Relaxed structures from a DFT study of interstitial Co in Ge (Fd-3m)

They can include metastable forms and reference structures, such as a clean host or a free molecule. Learned potentials proposed many of the starting structures, and made any amorphous part.

A periodic cell (CoGe54, charge +1, net moment 2 μB), relaxed in HSE06:
55
Lattice="8.5147 -8.5147 0 8.5147 0 8.5147 0 -8.5147 8.5147" pbc="T T T"
Ge 7.795 -6.384 2.124
Ge 4.965 -3.552 2.124
Ge 2.13 -0.721 2.124
Ge 9.234 -10.649 3.556
Ge 6.383 -7.797 3.555
Ge 3.55 -4.967 3.555
Ge 7.822 -9.208 4.94
Ge 10.661 -6.371 4.937
Ge 4.967 -6.381 4.963
Ge 2.134 -3.551 4.962
Ge 7.788 -3.542 4.966
Ge 4.971 -0.726 4.968
Ge 9.238 -13.472 6.403
Ge 6.417 -10.615 6.376
Ge 12.062 -10.647 6.387
Ge 3.558 -7.789 6.404
Ge 9.241 -7.791 6.365
Ge 6.385 -4.967 6.388
Ge 7.79 -12.074 7.792
Ge 4.955 -9.242 7.79
Ge 10.663 -9.2 7.776
Ge 2.097 -6.416 7.818
Ge 7.832 -6.369 7.774
Ge 13.48 -6.386 7.806
Ge 4.974 -3.542 7.787
Ge 10.644 -3.55 7.807
Ge 7.788 -0.727 7.829
Ge 6.379 -13.483 9.231
Ge 12.058 -13.493 9.181
Ge 3.548 -10.651 9.233
Ge 9.203 -10.601 9.162
Ge 6.433 -7.834 9.158
Ge 12.057 -7.79 9.227
Ge 9.239 -4.974 9.226
Ge 9.206 -16.338 9.254
Ge 14.884 -10.663 9.257
Ge 10.533 -11.997 10.644
Ge 7.806 -9.228 10.638
Ge 13.478 -9.197 10.632
Ge 5.032 -6.502 10.633
Ge 10.645 -6.385 10.649
Ge 7.835 -3.554 10.633
Co 12.772 -12.771 11.359
Ge 12.066 -16.351 12.074
Ge 15.01 -13.552 12.065
Ge 9.194 -13.479 12.077
Ge 6.382 -10.645 12.06
Ge 11.995 -10.529 12.073
Ge 9.223 -7.805 12.07
Ge 13.485 -12.053 13.53
Ge 7.827 -6.431 13.547
Ge 10.595 -9.199 13.55
Ge 14.881 -16.347 14.933
Ge 12.054 -13.49 14.921
Ge 9.197 -10.664 14.934

A periodic cell (CoGe54, charge +2, net moment 3 μB), relaxed in HSE06:
55
Lattice="8.5147 -8.5147 0 8.5147 0 8.5147 0 -8.5147 8.5147" pbc="T T T"
Ge 7.787 -6.391 2.116
Ge 4.963 -3.553 2.127
Ge 2.124 -0.728 2.117
Ge 9.241 -10.641 3.563
Ge 6.389 -7.789 3.561
Ge 3.551 -4.964 3.552
Ge 7.835 -9.195 4.949
Ge 4.961 -6.379 4.964
Ge 10.653 -6.377 4.96
Ge 2.137 -3.555 4.964
Ge 7.788 -3.552 4.956
Ge 4.963 -0.727 4.957
Ge 9.217 -13.47 6.375
Ge 6.456 -10.575 6.423
Ge 12.058 -10.645 6.381
Ge 3.56 -7.813 6.375
Ge 9.239 -7.793 6.394
Ge 6.386 -4.973 6.38
Ge 7.812 -12.076 7.819
Ge 4.954 -9.219 7.818
Ge 10.677 -9.202 7.794
Ge 2.057 -6.457 7.77
Ge 7.829 -6.354 7.793
Ge 13.485 -6.387 7.813
Ge 4.974 -3.543 7.782
Ge 10.642 -3.545 7.815
Ge 7.79 -0.725 7.801
Ge 12.025 -13.524 9.094
Ge 9.193 -16.351 9.245
Ge 6.377 -13.477 9.229
Ge 3.553 -10.652 9.23
Ge 14.89 -10.656 9.234
Ge 9.22 -10.594 9.181
Ge 6.438 -7.811 9.18
Ge 12.065 -7.79 9.237
Ge 9.24 -4.965 9.238
Ge 10.552 -12.072 10.627
Ge 13.506 -9.194 10.634
Ge 4.958 -6.48 10.625
Ge 7.838 -3.525 10.635
Ge 7.802 -9.229 10.663
Ge 10.652 -6.379 10.651
Co 12.772 -12.774 11.355
Ge 9.227 -7.803 12.046
Ge 12.037 -16.353 12.075
Ge 9.191 -13.508 12.074
Ge 14.991 -13.475 12.082
Ge 6.376 -10.653 12.059
Ge 12.07 -10.553 12.084
Ge 10.591 -9.221 13.529
Ge 7.809 -6.438 13.529
Ge 13.518 -12.024 13.615
Ge 14.866 -16.345 14.915
Ge 12.054 -13.489 14.927
Ge 9.199 -10.678 14.915

A periodic cell (CoGe54, charge +2, net moment 1 μB), relaxed in DD-RSH-CAM:
55
Lattice="8.5147 -8.5147 0 8.5147 0 8.5147 0 -8.5147 8.5147" pbc="T T T"
Ge 7.793 -6.382 2.127
Ge 4.963 -3.552 2.13
Ge 2.132 -0.723 2.128
Ge 3.55 -4.965 3.549
Ge 9.235 -10.65 3.551
Ge 6.381 -7.795 3.551
Ge 7.824 -9.207 4.942
Ge 4.963 -6.38 4.968
Ge 10.652 -6.378 4.952
Ge 2.136 -3.552 4.969
Ge 7.787 -3.548 4.967
Ge 4.967 -0.729 4.967
Ge 9.242 -13.468 6.4
Ge 6.423 -10.609 6.371
Ge 12.063 -10.648 6.384
Ge 3.562 -7.786 6.402
Ge 9.233 -7.798 6.372
Ge 6.383 -4.968 6.383
Ge 7.786 -12.078 7.794
Ge 4.952 -9.246 7.792
Ge 10.669 -9.2 7.788
Ge 2.091 -6.422 7.823
Ge 7.831 -6.363 7.787
Ge 13.481 -6.385 7.81
Ge 10.645 -3.55 7.811
Ge 4.972 -3.545 7.8
Ge 7.794 -0.72 7.822
Ge 9.187 -10.594 9.142
Ge 6.441 -7.85 9.138
Ge 6.377 -13.48 9.225
Ge 12.051 -13.5 9.172
Ge 3.55 -10.653 9.225
Ge 14.89 -10.655 9.242
Ge 12.061 -7.789 9.226
Ge 9.242 -4.97 9.227
Ge 9.204 -16.34 9.251
Ge 10.523 -11.981 10.645
Ge 13.48 -9.203 10.642
Ge 5.047 -6.514 10.634
Ge 7.828 -3.552 10.641
Ge 7.806 -9.227 10.651
Ge 10.646 -6.385 10.657
Co 12.776 -12.769 11.356
Ge 12.063 -16.344 12.067
Ge 15.021 -13.567 12.064
Ge 9.201 -13.481 12.068
Ge 6.382 -10.648 12.052
Ge 11.98 -10.517 12.074
Ge 9.222 -7.805 12.058
Ge 13.492 -12.046 13.539
Ge 10.587 -9.183 13.572
Ge 7.842 -6.438 13.568
Ge 14.875 -16.347 14.92
Ge 12.056 -13.488 14.908
Ge 9.197 -10.669 14.922

A periodic cell (CoGe54, charge +1, net moment 2 μB), relaxed in DD-RSH-CAM with forces of up to 0.29 eV/Å left:
55
Lattice="8.5147 -8.5147 0 8.5147 0 8.5147 0 -8.5147 8.5147" pbc="T T T"
Ge 7.802 -6.387 2.132
Ge 4.971 -3.559 2.129
Ge 2.085 -0.759 2.07
Ge 9.229 -10.646 3.576
Ge 6.388 -7.806 3.554
Ge 3.55 -4.97 3.551
Ge 7.801 -9.223 4.96
Ge 4.968 -6.387 4.954
Ge 10.612 -6.395 4.957
Ge 2.137 -3.558 4.962
Ge 7.794 -3.554 4.957
Ge 4.96 -0.735 4.964
Ge 9.234 -13.471 6.406
Ge 12.048 -10.651 6.404
Ge 6.401 -10.639 6.405
Ge 3.554 -7.802 6.381
Ge 9.219 -7.824 6.404
Ge 6.382 -4.972 6.383
Ge 7.813 -12.059 7.807
Ge 4.967 -9.217 7.793
Ge 10.638 -9.233 7.809
Ge 2.141 -6.39 7.795
Ge 7.796 -6.39 7.792
Ge 13.484 -6.388 7.83
Ge 4.967 -3.557 7.793
Ge 10.6 -3.51 7.835
Ge 7.84 -0.745 7.832
Ge 9.221 -16.297 9.224
Ge 6.402 -13.472 9.233
Ge 12.052 -13.47 9.228
Ge 3.576 -10.652 9.223
Ge 9.224 -10.645 9.237
Ge 14.877 -10.641 9.222
Ge 6.399 -7.819 9.23
Ge 12.054 -7.822 9.236
Ge 9.226 -4.996 9.224
Ge 10.641 -12.058 10.642
Ge 7.81 -9.23 10.642
Ge 13.484 -9.222 10.648
Ge 4.965 -6.387 10.616
Ge 10.651 -6.389 10.642
Ge 7.851 -3.503 10.588
Ge 12.011 -16.374 12.017
Ge 14.954 -13.434 12.017
Ge 9.22 -13.471 12.059
Ge 6.39 -10.644 12.057
Ge 12.054 -10.64 12.061
Ge 9.226 -7.81 12.056
Co 13.435 -14.858 13.493
Ge 13.492 -12.034 13.472
Ge 10.648 -9.216 13.472
Ge 7.832 -6.381 13.48
Ge 14.941 -16.361 14.944
Ge 9.221 -10.643 14.873
Ge 12.018 -13.437 14.954

A periodic cell (CoGe54, net moment 1 μB), relaxed in DD-RSH-CAM:
55
Lattice="8.5147 -8.5147 0 8.5147 0 8.5147 0 -8.5147 8.5147" pbc="T T T"
Ge 7.808 -6.413 2.113
Ge 4.981 -3.557 2.123
Ge 2.146 -0.715 2.123
Ge 9.244 -10.653 3.547
Ge 3.56 -4.98 3.547
Ge 6.444 -7.809 3.609
Ge 7.847 -9.252 4.996
Ge 4.975 -6.406 4.955
Ge 10.67 -6.43 4.985
Ge 2.148 -3.55 4.955
Ge 7.804 -3.555 4.975
Ge 4.978 -0.721 4.953
Ge 9.209 -13.476 6.352
Ge 6.395 -10.663 6.395
Ge 12.091 -10.661 6.381
Ge 9.275 -7.854 6.432
Ge 3.563 -7.809 6.393
Ge 6.434 -5.05 6.38
Ge 2.096 -6.405 7.738
Ge 5.046 -3.562 7.698
Ge 7.87 -0.644 7.727
Ge 7.812 -12.075 7.804
Ge 10.694 -9.277 7.845
Ge 4.981 -9.233 7.801
Ge 7.85 -6.431 7.806
Ge 13.49 -6.397 7.798
Ge 10.659 -3.554 7.789
Ge 9.248 -16.317 9.233
Ge 12.015 -13.581 9.215
Ge 6.395 -13.499 9.228
Ge 3.559 -10.654 9.225
Ge 15.043 -10.596 9.16
Ge 6.403 -7.821 9.23
Ge 12.085 -7.796 9.248
Ge 9.245 -4.974 9.223
Ge 9.219 -10.671 9.254
Co 12.777 -11.366 9.927
Ge 7.808 -9.24 10.64
Ge 13.555 -9.151 10.648
Ge 4.97 -6.42 10.614
Ge 10.653 -6.393 10.633
Ge 7.835 -3.542 10.614
Ge 10.525 -12.129 10.706
Ge 14.875 -13.454 12.02
Ge 12.081 -16.331 12.067
Ge 9.183 -13.57 12.137
Ge 6.397 -10.66 12.076
Ge 9.204 -7.784 12.055
Ge 12.013 -10.649 12.165
Ge 7.78 -6.36 13.432
Ge 13.479 -12.067 13.487
Ge 10.62 -9.168 13.484
Ge 14.899 -16.299 14.877
Ge 12.076 -13.495 14.91
Ge 9.249 -10.66 14.891

A periodic cell (CoGe54, charge -1), relaxed in DD-RSH-CAM with forces of up to 0.14 eV/Å left:
55
Lattice="8.5147 -8.5147 0 8.5147 0 8.5147 0 -8.5147 8.5147" pbc="T T T"
Ge 4.996 -3.557 2.149
Ge 7.82 -6.378 2.164
Ge 2.153 -0.71 2.154
Ge 9.248 -10.65 3.581
Ge 6.425 -7.784 3.633
Ge 3.569 -4.956 3.593
Ge 7.825 -9.244 5.005
Ge 4.975 -6.381 5.019
Ge 10.676 -6.381 5.004
Ge 2.153 -3.549 5
Ge 7.815 -3.536 5.012
Ge 4.986 -0.714 5.002
Ge 9.247 -13.479 6.434
Ge 6.409 -10.676 6.419
Ge 12.073 -10.641 6.424
Ge 3.55 -7.831 6.413
Ge 9.218 -7.785 6.414
Ge 6.388 -4.952 6.448
Ge 4.988 -9.241 7.803
Ge 10.629 -9.198 7.787
Ge 2.148 -6.407 7.819
Ge 7.813 -6.38 7.848
Ge 10.674 -3.545 7.802
Ge 7.836 -0.708 7.828
Ge 7.865 -12.035 7.852
Ge 13.472 -6.419 7.857
Ge 4.961 -3.538 7.878
Ge 6.415 -13.488 9.24
Ge 9.258 -4.955 9.25
Ge 9.237 -16.316 9.267
Ge 12.074 -13.549 9.272
Ge 3.572 -10.65 9.254
Ge 9.213 -10.626 9.337
Ge 14.957 -10.64 9.272
Ge 6.393 -7.828 9.252
Ge 12.05 -7.775 9.327
Co 11.554 -10.109 9.848
Ge 10.666 -12.153 10.687
Ge 7.797 -9.213 10.683
Ge 13.595 -9.196 10.696
Ge 4.998 -6.41 10.654
Ge 10.652 -6.35 10.684
Ge 7.843 -3.553 10.652
Ge 12.089 -16.321 12.103
Ge 9.228 -13.488 12.136
Ge 14.933 -13.494 12.072
Ge 12.09 -10.652 12.143
Ge 6.393 -10.642 12.105
Ge 9.235 -7.793 12.087
Ge 13.522 -12.075 13.481
Ge 10.662 -9.223 13.482
Ge 7.822 -6.383 13.523
Ge 12.109 -13.481 14.929
Ge 9.255 -10.628 14.927
Ge 14.913 -16.323 14.952

A periodic cell (CoGe54, charge -1, net moment 2 μB), relaxed in DD-RSH-CAM with forces of up to 0.13 eV/Å left:
55
Lattice="8.5147 -8.5147 0 8.5147 0 8.5147 0 -8.5147 8.5147" pbc="T T T"
Ge 7.832 -6.381 2.138
Ge 4.99 -3.553 2.171
Ge 2.152 -0.715 2.152
Ge 9.249 -10.642 3.596
Ge 6.42 -7.743 3.627
Ge 3.556 -4.971 3.597
Ge 7.811 -9.233 4.976
Ge 4.973 -6.355 5.019
Ge 10.675 -6.366 4.968
Ge 2.159 -3.541 4.999
Ge 7.79 -3.535 5.025
Ge 4.978 -0.722 4.999
Ge 9.26 -13.5 6.416
Ge 6.424 -10.644 6.442
Ge 12.065 -10.627 6.448
Ge 3.567 -7.817 6.423
Ge 9.168 -7.719 6.369
Ge 6.362 -4.933 6.484
Ge 10.587 -9.173 7.665
Ge 7.823 -12.101 7.816
Ge 4.991 -9.233 7.83
Ge 2.164 -6.394 7.82
Ge 7.79 -6.352 7.823
Ge 13.533 -6.39 7.812
Ge 10.664 -3.555 7.835
Ge 7.83 -0.724 7.822
Ge 4.941 -3.5 7.9
Ge 9.178 -10.626 9.233
Ge 12.067 -7.759 9.229
Ge 9.249 -16.324 9.254
Ge 6.404 -13.488 9.272
Ge 12.089 -13.536 9.3
Ge 3.574 -10.651 9.269
Ge 14.967 -10.646 9.305
Ge 6.409 -7.806 9.262
Ge 9.242 -4.976 9.268
Co 11.496 -10.055 9.841
Ge 10.679 -12.149 10.717
Ge 7.804 -9.224 10.652
Ge 13.608 -9.239 10.725
Ge 5.009 -6.411 10.668
Ge 10.659 -6.371 10.651
Ge 7.85 -3.568 10.675
Ge 12.085 -16.323 12.106
Ge 9.192 -13.484 12.143
Ge 14.955 -13.519 12.105
Ge 6.403 -10.634 12.118
Ge 9.27 -7.835 12.077
Ge 12.136 -10.678 12.236
Ge 13.559 -12.127 13.549
Ge 10.679 -9.245 13.508
Ge 7.854 -6.415 13.488
Ge 14.937 -16.337 14.927
Ge 9.249 -10.643 14.943
Ge 12.081 -13.502 14.961

A periodic cell (CoGe54, charge +3), relaxed in DD-RSH-CAM:
55
Lattice="8.5147 -8.5147 0 8.5147 0 8.5147 0 -8.5147 8.5147" pbc="T T T"
Ge 7.796 -6.388 2.129
Ge 4.963 -3.553 2.13
Ge 2.127 -0.72 2.129
Ge 3.553 -4.963 3.545
Ge 9.239 -10.638 3.552
Ge 6.394 -7.791 3.552
Ge 7.832 -9.199 4.961
Ge 4.966 -6.379 4.968
Ge 10.655 -6.376 4.964
Ge 7.788 -3.554 4.965
Ge 2.137 -3.549 4.968
Ge 4.962 -0.728 4.964
Ge 9.221 -13.467 6.364
Ge 6.448 -10.584 6.415
Ge 12.056 -10.643 6.374
Ge 3.562 -7.808 6.366
Ge 9.242 -7.79 6.377
Ge 6.389 -4.976 6.374
Ge 7.808 -12.081 7.828
Ge 4.95 -9.222 7.827
Ge 10.668 -9.203 7.803
Ge 2.057 -6.457 7.779
Ge 7.83 -6.364 7.802
Ge 13.485 -6.387 7.817
Ge 4.965 -3.554 7.792
Ge 10.644 -3.545 7.818
Ge 7.775 -0.739 7.824
Ge 12.016 -13.535 9.085
Ge 9.188 -16.356 9.235
Ge 6.377 -13.485 9.224
Ge 3.546 -10.652 9.224
Ge 14.873 -10.672 9.242
Ge 9.217 -10.603 9.171
Ge 6.43 -7.815 9.171
Ge 12.061 -7.789 9.224
Ge 9.241 -4.969 9.224
Ge 10.565 -12.054 10.639
Ge 13.497 -9.192 10.648
Ge 4.976 -6.467 10.634
Ge 7.839 -3.535 10.648
Ge 7.799 -9.234 10.667
Ge 10.654 -6.377 10.657
Co 12.813 -12.719 11.326
Ge 9.226 -7.803 12.035
Ge 12.046 -16.343 12.063
Ge 9.199 -13.499 12.065
Ge 15.005 -13.499 12.078
Ge 6.375 -10.655 12.051
Ge 12.047 -10.534 12.086
Ge 10.581 -9.211 13.549
Ge 7.816 -6.446 13.546
Ge 13.522 -12.02 13.614
Ge 14.868 -16.352 14.91
Ge 12.056 -13.488 14.907
Ge 9.191 -10.677 14.912

A periodic cell (CoGe54, charge -3), relaxed in DD-RSH-CAM with forces of up to 0.18 eV/Å left:
55
Lattice="8.5147 -8.5147 0 8.5147 0 8.5147 0 -8.5147 8.5147" pbc="T T T"
Ge 7.862 -6.346 2.096
Ge 5.002 -3.492 2.097
Ge 2.058 -0.788 2.074
Ge 9.104 -10.764 3.435
Ge 6.425 -7.766 3.526
Ge 3.585 -4.933 3.526
Ge 10.624 -6.338 4.839
Ge 7.851 -9.212 4.892
Ge 5.003 -6.35 4.949
Ge 2.14 -3.509 4.896
Ge 7.834 -3.517 4.929
Ge 5.017 -0.724 4.857
Ge 12.107 -10.618 6.321
Ge 9.258 -7.763 6.316
Ge 9.285 -13.464 6.361
Ge 6.409 -10.579 6.357
Ge 3.576 -7.777 6.381
Ge 6.423 -4.931 6.398
Ge 7.872 -11.995 7.738
Ge 10.745 -9.125 7.685
Ge 4.983 -9.216 7.794
Ge 2.138 -6.37 7.8
Ge 7.863 -6.358 7.765
Ge 13.593 -6.272 7.808
Ge 4.997 -3.497 7.77
Ge 10.524 -3.581 7.854
Ge 7.777 -0.833 7.861
Ge 9.319 -10.547 9.139
Ge 9.213 -16.348 9.194
Ge 6.488 -13.376 9.236
Ge 12.088 -13.449 9.193
Ge 3.522 -10.659 9.186
Ge 6.421 -7.783 9.185
Ge 12.14 -7.726 9.173
Ge 14.942 -10.756 9.359
Ge 9.111 -4.925 9.353
Ge 10.706 -11.981 10.565
Ge 7.883 -9.165 10.562
Ge 13.533 -9.166 10.567
Ge 5.013 -6.345 10.562
Ge 10.696 -6.335 10.567
Ge 7.459 -3.897 10.916
Ge 12.027 -16.361 11.908
Ge 9.274 -13.375 12.015
Ge 6.484 -10.591 12.017
Ge 12.099 -10.541 12.023
Ge 9.32 -7.772 12.023
Ge 14.287 -14.093 12.76
Ge 13.441 -11.953 13.488
Ge 10.671 -9.195 13.455
Ge 7.909 -6.431 13.492
Co 12.859 -15.508 14.084
Ge 9.245 -10.622 14.909
Ge 15.031 -16.361 14.989
Ge 12.02 -13.349 14.977

A periodic cell (CoGe54, charge -3, net moment 2 μB), relaxed in DD-RSH-CAM with forces of up to 0.11 eV/Å left:
55
Lattice="8.5147 -8.5147 0 8.5147 0 8.5147 0 -8.5147 8.5147" pbc="T T T"
Ge 7.872 -6.345 2.09
Ge 5.005 -3.481 2.09
Ge 2.028 -0.816 2.08
Ge 9.086 -10.784 3.464
Ge 6.431 -7.764 3.519
Ge 3.588 -4.926 3.519
Ge 10.62 -6.339 4.823
Ge 5.021 -0.728 4.837
Ge 7.851 -9.209 4.903
Ge 5.007 -6.348 4.937
Ge 2.144 -3.507 4.905
Ge 7.834 -3.519 4.922
Ge 12.121 -10.621 6.314
Ge 9.25 -7.745 6.311
Ge 9.286 -13.467 6.358
Ge 6.404 -10.581 6.354
Ge 3.582 -7.772 6.379
Ge 6.423 -4.929 6.392
Ge 7.882 -11.986 7.725
Ge 10.759 -9.105 7.677
Ge 4.985 -9.205 7.799
Ge 2.15 -6.37 7.803
Ge 7.869 -6.357 7.764
Ge 10.53 -3.572 7.849
Ge 4.998 -3.486 7.766
Ge 13.606 -6.258 7.875
Ge 7.781 -0.824 7.855
Ge 9.326 -10.54 9.124
Ge 9.217 -16.344 9.193
Ge 12.099 -13.44 9.184
Ge 3.524 -10.654 9.186
Ge 6.427 -7.773 9.182
Ge 12.141 -7.726 9.2
Ge 6.508 -13.356 9.251
Ge 14.947 -10.75 9.348
Ge 9.12 -4.921 9.342
Ge 10.71 -11.971 10.557
Ge 7.891 -9.159 10.561
Ge 13.53 -9.175 10.579
Ge 4.97 -6.388 10.556
Ge 10.689 -6.341 10.58
Ge 7.451 -3.905 10.914
Ge 11.991 -16.4 11.892
Ge 9.264 -13.362 12
Ge 6.498 -10.606 12.005
Ge 12.099 -10.55 12.031
Ge 9.313 -7.772 12.034
Ge 14.292 -14.094 12.718
Ge 13.437 -11.955 13.489
Ge 10.671 -9.197 13.465
Ge 7.91 -6.437 13.497
Co 12.816 -15.549 14.153
Ge 9.238 -10.63 14.904
Ge 15.029 -16.341 14.993
Ge 12.037 -13.345 14.979

A periodic cell (CoGe54, charge -2, net moment 1 μB), relaxed in DD-RSH-CAM:
55
Lattice="8.5147 -8.5147 0 8.5147 0 8.5147 0 -8.5147 8.5147" pbc="T T T"
Ge 7.8 -6.386 2.091
Ge 4.973 -3.544 2.084
Ge 2.1 -0.739 2.111
Ge 6.386 -7.809 3.533
Ge 3.553 -4.965 3.524
Ge 9.22 -10.65 3.603
Ge 4.973 -6.379 4.938
Ge 7.803 -3.552 4.93
Ge 7.796 -9.217 4.972
Ge 10.633 -6.367 4.969
Ge 2.149 -3.555 4.966
Ge 4.994 -0.724 4.97
Ge 9.229 -13.491 6.392
Ge 12.075 -10.651 6.405
Ge 6.368 -10.649 6.394
Ge 3.551 -7.798 6.38
Ge 9.219 -7.802 6.403
Ge 6.389 -4.964 6.39
Ge 13.491 -6.396 7.708
Ge 7.806 -12.063 7.785
Ge 4.968 -9.213 7.799
Ge 10.655 -9.217 7.788
Ge 2.137 -6.385 7.806
Ge 7.81 -6.377 7.8
Ge 4.972 -3.553 7.809
Ge 10.555 -3.43 7.842
Ge 7.9 -0.805 7.839
Ge 9.234 -16.326 9.237
Ge 6.367 -13.504 9.19
Ge 14.902 -10.654 9.247
Ge 3.544 -10.622 9.239
Ge 9.224 -10.643 9.215
Ge 6.388 -7.804 9.236
Ge 12.086 -7.786 9.202
Ge 9.213 -4.954 9.238
Ge 12.063 -13.485 9.25
Ge 10.64 -12.052 10.627
Ge 7.816 -9.22 10.621
Ge 13.476 -9.226 10.616
Ge 4.964 -6.399 10.637
Ge 10.651 -6.378 10.597
Ge 7.819 -3.527 10.645
Ge 6.389 -10.646 12.049
Ge 9.231 -7.794 12.047
Ge 12.009 -16.379 12.078
Ge 9.221 -13.487 12.053
Ge 14.928 -13.451 12.08
Ge 12.064 -10.647 12.067
Ge 10.651 -9.213 13.447
Co 13.461 -14.898 13.483
Ge 13.434 -12.069 13.511
Ge 7.822 -6.407 13.485
Ge 9.225 -10.638 14.871
Ge 14.973 -16.398 14.998
Ge 11.959 -13.438 15.028

A periodic cell (CoGe54, charge +3, net moment 2 μB), relaxed in DD-RSH-CAM with forces of up to 0.16 eV/Å left:
55
Lattice="8.5147 -8.5147 0 8.5147 0 8.5147 0 -8.5147 8.5147" pbc="T T T"
Ge 7.798 -6.385 2.137
Ge 4.968 -3.556 2.137
Ge 2.091 -0.746 2.112
Ge 6.383 -7.801 3.533
Ge 3.55 -4.97 3.532
Ge 9.223 -10.646 3.567
Ge 7.797 -9.215 4.97
Ge 4.966 -6.386 4.965
Ge 10.612 -6.375 4.975
Ge 2.136 -3.558 4.971
Ge 7.799 -3.553 4.972
Ge 4.975 -0.741 4.975
Ge 9.226 -13.469 6.386
Ge 6.399 -10.639 6.385
Ge 12.048 -10.648 6.384
Ge 3.552 -7.801 6.367
Ge 9.221 -7.817 6.384
Ge 6.382 -4.971 6.365
Ge 7.812 -12.055 7.815
Ge 4.968 -9.216 7.8
Ge 10.636 -9.231 7.814
Ge 2.137 -6.385 7.799
Ge 7.796 -6.388 7.799
Ge 13.483 -6.387 7.835
Ge 4.965 -3.557 7.798
Ge 10.594 -3.502 7.878
Ge 7.854 -0.763 7.879
Ge 9.234 -16.292 9.216
Ge 6.396 -13.472 9.207
Ge 12.05 -13.47 9.208
Ge 14.87 -10.656 9.218
Ge 3.575 -10.634 9.217
Ge 9.224 -10.643 9.221
Ge 6.397 -7.816 9.21
Ge 12.052 -7.815 9.208
Ge 9.214 -4.998 9.217
Ge 10.642 -12.059 10.646
Ge 7.807 -9.227 10.646
Ge 4.966 -6.386 10.617
Ge 7.84 -3.516 10.625
Ge 13.481 -9.216 10.651
Ge 10.651 -6.389 10.653
Ge 12.031 -16.35 12.012
Ge 9.217 -13.47 12.034
Ge 14.929 -13.453 12.016
Ge 6.396 -10.65 12.035
Ge 12.052 -10.635 12.036
Ge 9.23 -7.817 12.037
Ge 13.474 -12.03 13.489
Ge 10.65 -9.219 13.488
Ge 7.835 -6.397 13.492
Co 13.485 -14.908 13.566
Ge 14.966 -16.388 14.934
Ge 11.999 -13.415 14.93
Ge 9.225 -10.645 14.864

A periodic cell (CoGe54, charge +1), relaxed in DD-RSH-CAM:
55
Lattice="8.5147 -8.5147 0 8.5147 0 8.5147 0 -8.5147 8.5147" pbc="T T T"
Ge 7.797 -6.382 2.125
Ge 4.964 -3.55 2.123
Ge 2.128 -0.72 2.122
Ge 9.232 -10.646 3.558
Ge 6.381 -7.798 3.553
Ge 3.548 -4.966 3.556
Ge 7.821 -9.206 4.941
Ge 10.663 -6.373 4.938
Ge 4.967 -6.382 4.961
Ge 2.135 -3.546 4.964
Ge 7.797 -3.549 4.964
Ge 4.972 -0.726 4.964
Ge 9.242 -13.474 6.402
Ge 6.416 -10.616 6.376
Ge 12.068 -10.647 6.391
Ge 3.562 -7.786 6.41
Ge 9.24 -7.79 6.365
Ge 6.388 -4.97 6.388
Ge 7.787 -12.079 7.786
Ge 4.956 -9.246 7.79
Ge 10.664 -9.198 7.773
Ge 2.099 -6.415 7.819
Ge 7.83 -6.375 7.778
Ge 13.483 -6.39 7.806
Ge 10.644 -3.555 7.804
Ge 4.977 -3.546 7.788
Ge 7.788 -0.725 7.828
Ge 6.379 -13.483 9.232
Ge 12.055 -13.488 9.184
Ge 3.543 -10.652 9.23
Ge 9.194 -10.597 9.152
Ge 6.426 -7.835 9.164
Ge 12.063 -7.799 9.23
Ge 9.239 -4.976 9.23
Ge 9.204 -16.337 9.252
Ge 14.887 -10.665 9.254
Ge 10.532 -11.988 10.631
Ge 7.804 -9.227 10.637
Ge 13.479 -9.209 10.636
Ge 5.024 -6.502 10.633
Ge 10.648 -6.39 10.646
Ge 7.834 -3.55 10.631
Co 12.761 -12.763 11.362
Ge 12.062 -16.35 12.076
Ge 9.206 -13.479 12.072
Ge 15.01 -13.543 12.066
Ge 6.387 -10.65 12.063
Ge 11.988 -10.527 12.086
Ge 9.222 -7.805 12.071
Ge 13.481 -12.053 13.529
Ge 7.829 -6.425 13.541
Ge 10.591 -9.191 13.559
Ge 14.887 -16.346 14.928
Ge 12.057 -13.494 14.922
Ge 9.196 -10.665 14.936

A periodic cell (CoGe54, charge +2, net moment 3 μB), relaxed in DD-RSH-CAM:
{"group": "P-1", "cell": {"a": 12.042, "b": 12.042, "c": 12.042, "alpha": 60.0, "beta": 60.0, "gamma": 60.0}, "sites": [["Co", "1h", 0.5, 0.5, 0.5], ["Ge", "2i", 0.0333, 0.7098, 0.5477], ["Ge", "2i", 0.0404, 0.3756, 0.5428], ["Ge", "2i", 0.0411, 0.3749, 0.8752], ["Ge", "2i", 0.0412, 0.0414, 0.208], ["Ge", "2i", 0.0413, 0.0411, 0.5423], ["Ge", "2i", 0.0415, 0.7094, 0.2077], ["Ge", "2i", 0.0417, 0.71, 0.8751], ["Ge", "2i", 0.0421, 0.042, 0.875], ["Ge", "2i", 0.0427, 0.3768, 0.2032], ["Ge", "2i", 0.2809, 0.6315, 0.4541], ["Ge", "2i", 0.289, 0.289, 0.4512], ["Ge", "2i", 0.2899, 0.2897, 0.7945], ["Ge", "2i", 0.2899, 0.9584, 0.125], ["Ge", "2i", 0.2901, 0.6247, 0.1247], ["Ge", "2i", 0.2902, 0.6249, 0.7956], ["Ge", "2i", 0.2903, 0.9666, 0.4521], ["Ge", "2i", 0.2908, 0.9584, 0.7923], ["Ge", "2i", 0.2916, 0.2916, 0.1221], ["Ge", "2i", 0.3662, 0.3662, 0.5447], ["Ge", "2i", 0.3686, 0.7189, 0.5458], ["Ge", "2i", 0.3748, 0.7099, 0.2043], ["Ge", "2i", 0.3748, 0.041, 0.8752], ["Ge", "2i", 0.3753, 0.7098, 0.8752], ["Ge", "2i", 0.3756, 0.0403, 0.5427], ["Ge", "2i", 0.3763, 0.3764, 0.2025], ["Ge", "2i", 0.3764, 0.3763, 0.8713], ["Ge", "2i", 0.3767, 0.0428, 0.2031]]}
